Simulation summary

As measured, unstrained Si (4-layer polytype, P63/mmc) has a highest zone-centre phonon of 516 cm⁻¹ (powder, Raman at room temperature).
Q: What does EDIP (force field) give for 2H-silicon (-0.75% (0001) biaxial strain) (remark: without LO-TO splitting)?
A: The top zone-centre optical mode is 628 1/cm.

Task: estimate the optB88-vdW result for Tl3PS3 [R3m].
Answer: electron effective mass 0.56 m_e

Task: estimate the HSE result for orthorhombic Be₂Cd₃STe₄ [Imm2] (P = 8 GPa).
Answer: calculated band-gap energy 2.0 eV

Q: What does HSE give for GaAl3AsSb3 [R3m]?
A: The formation enthalpy is -0.3 eV atom⁻¹.

Q: What does PET-OMat-S (machine-learned potential) give for AlB5P5As [Pm] (+2% uniaxial strain along [010])?
A: The wavenumber of the lowest-lying optical phonon at the Brillouin zone centre (negative if imaginary) is 85.52 1/cm.

Q: What does vdW-DF3-opt1 give for tetragonal CsInTe₂ [I4̄m2]?
A: The calculated min. direct gap is 0.691 eV.

Task: estimate the r²SCAN result for CaCu2Se2 [P-3m1].
Answer: formation enthalpy -1.0 eV atom⁻¹

Q: What does GGA-PBEsol give for cubic ordered MoGe₀.₂₅Sn₀.₇₅ [P4̄3m] (remark: without LO-TO splitting)?
A: The top zone-centre optical mode is 252 1/cm.

Task: estimate the vdW-DF-cx result for tetragonal NbGeP [P4/nmm] (remark: doubtful: it includes the strain energy of another functional's geometry).
Answer: formation enthalpy -0.6 eV atom⁻¹

Task: estimate the GGA-PBEsol result for cubic MgGd₃O [Pm3̄m] (remark: not the ground state).
Answer: bulk elastic modulus 68 GPa

Task: estimate the BEEF-vdW result for monoclinic Y₃Hf₂ZrP₆ [C2/m].
Answer: DOS within ~0.4 eV of E_F 0.361 states/eV per atom and excess enthalpy over a mechanical mixture of R3̄m YHfP₂ and R3̄m YZrP₂ -0.411 meV per atom

Q: What does PBEsol+SOC give for cubic TiRuNiAl [F4̄3m] (with the lattice vectors of TiFeNiAl)?
A: The DOS within ~0.2 eV of E_F is 0.704 states/eV per atom and the highest spin magnetic moment among all atomic sites is 0.000 μ_B.

Experiment gives unstrained Mo (Im-3m) a volume of 15.58 Å³/atom (diffraction).
Q: What does PET-OMAD-S (machine-learned potential) give for cubic Mo (molybdenum) [Im3̄m] (+0.8% (111) biaxial strain)?
A: The cell volume per atom is 15 Å³/atom.

Task: estimate the LDA (VWN) result for CaYPd4In2 [P-6m2].
Answer: DOS within ~0.2 eV of E_F 0.520 states/eV per atom

Q: What does r²SCAN give for orthorhombic GaAlNP [Pmc2₁] (remark: without LO-TO splitting)?
A: The top zone-centre optical mode is 707 1/cm.

Task: estimate the PBEsol+DMFT result for MoSiC2 [P63mc].
Answer: calculated band-gap energy 0.0 eV